DFT results

According to DFT-r2SCAN, Co₂Cr in #63 (+2% biaxial strain in the (001) plane) has a mean atomic volume of 11 Å3/atom.
According to MS1, chalcopyrite CdGeAs₂ has a mean atomic volume of 26 Å3/atom.
According to MACE-MPA-0 (machine-learned potential), In₄Ti₇ in #166 has a mean atomic volume of 19 Å3/atom.
According to DFT-HSE06, U2RuGa8 in P4/mmm (+2.4% uniaxial strain along [001]) (remark: not the ground state; doubtful) has a mean atomic volume of 19 Å3/atom. Experiment gives unstrained U2RuGa8 (P4/mmm) a volume of 18.53 Å³/atom (diffraction).
At the DFT (LDA) level, LiYO₂ in #194 shows a mean atomic volume of 14 Å3/atom. When LiYO2 (P21/c) is measured, the volume is 12.87 Å³/atom (diffraction).
At the DFT-r2SCAN level, Co₂RhTa in #123 (-1% biaxial strain in the (100) plane) shows a mean atomic volume of 13 Å3/atom.
At the DFT-PBEsol level, SnAuCu₂ in #160 (at 2.5 GPa) shows a mean atomic volume of 15 Å3/atom.
At the DFT-r2SCAN level, Co₈Ru₄W₂MoNb in #107 shows a mean atomic volume of 12 Å3/atom.
At the DFT-PBEsol level, Al₃Ni₂Pt in #123 shows a mean atomic volume of 13 Å3/atom.
According to DFT-r2SCAN, V5Mn4Cu in P4/mmm (at 6 GPa) has a mean atomic volume of 12 Å3/atom.
According to DFT-PBEsol, MgRaPH in #156 has a mean atomic volume of 22 Å3/atom.
According to PET-MAD-S 1.6 (machine-learned potential), Bi2GeTe4 in I-4m2 has a mean atomic volume of 34 Å3/atom. Experimentally, Bi2GeTe4 (R-3m) has a volume of 29.61 Å³/atom (diffraction).